## trigonal Mo2CrRuN4 (space group P3m1, trigonal), P3m1 atomic arrangement with 4% mixed pairs
WC results
calculated band gap: 0.00 eV

## rhombohedral In3Al2P3As2 (space group R3m, rhombohedral), under biaxial strain of -2.4% in the (0001) plane
HSE results
calculated band gap: 1.48 eV

## triclinic AcLaTl2Te3Se (space group P1, triclinic)
HSE results
calculated band gap: 1.81 eV

## SrFeCr2O8 (space group P-3m1)
PBEsol+DMFT results
calculated band gap: 0.00 eV

## tetragonal ZrNH (space group P4_222, tetragonal)
HSE results
calculated band gap: 1.13 eV

## SnSi4C5 (space group P3m1)
evGW@r2SCAN results
calculated band gap: 1.63 eV

## MgPb3Hg2Te6 (space group C2)
TM results
calculated band gap: 0.70 eV

## tetragonal ScRu2Sb2 (space group I4/mmm, tetragonal)
PBEsol+DMFT results
calculated band gap: 0.00 eV

## Co2NbGe2 (space group P4/mbm)
DFT-LDA results
calculated band gap: 0.00 eV

## orthorhombic Ir3AgCu4 (space group Pmm2, orthorhombic)
HSE results
calculated band gap: 0.00 eV

## stannite Cu2MnSnS4
SCAN results
calculated band gap: 0.00 eV
experiment: band gap 1.59 eV (stannite, direct)

## monoclinic Al6AsP5 (space group Cm, monoclinic), ε_[001] = -1%, uniaxial
HSE06@PBE results
calculated band gap: 2.15 eV

## Sc3RhCu2Ge3 (space group Amm2)
AM05 results
calculated band gap: 0.00 eV

## monoclinic C4H8N2O3 (space group P2_1, monoclinic), at a pressure of 3 GPa
DD-r2SCANH results
calculated band gap: 8.09 eV
experiment: C4H8N2O3 (P21) at ambient pressure: optical gap 4.95 eV (powder, 300 K, optical absorption onset)

## tetragonal ordered Sn0.5Ge0.5Se2 (space group P-42c, tetragonal)
DFT-LDA results
calculated band gap: 0.19 eV

## Cd4SSeTe2 (space group P-4m2)
SCAN0 results
calculated band gap: 2.25 eV

## TiAu4 (space group I4/m), +1.5% uniaxial strain along [100]
GGA-PBEsol results
calculated band gap: 0.00 eV

## hollandite TiO2
r²SCAN results
calculated band gap: 3.01 eV
experiment: TiO2 (anatase, I41/amd): band gap 3.2 eV

## monoclinic HfZrMo4O16 (space group C2, monoclinic), under biaxial strain of +1% in the (001) plane
r2SCANh results
calculated band gap: 4.07 eV

## monoclinic Y2FeMoCSi2 (space group Cm, monoclinic)
HSE12+SOC results
calculated band gap: 0.00 eV

## monoclinic GdY3Ti4O12 (space group Pm, monoclinic)
HISS results
remark: not the ground state; doubtful
calculated band gap: 3.22 eV

## rhombohedral Li4RhAg3 (space group R-3m, rhombohedral)
HSE results
calculated band gap: 0.00 eV

## Lu6WO12 (space group R-3)
optB86b-vdW results
calculated band gap: 2.78 eV

## CePd2In (space group Fm-3m)
PBEsol+SOC results
calculated band gap: 0.00 eV
experiment: CePd2In (P63/mmc): band gap 0 eV (a metal, no gap)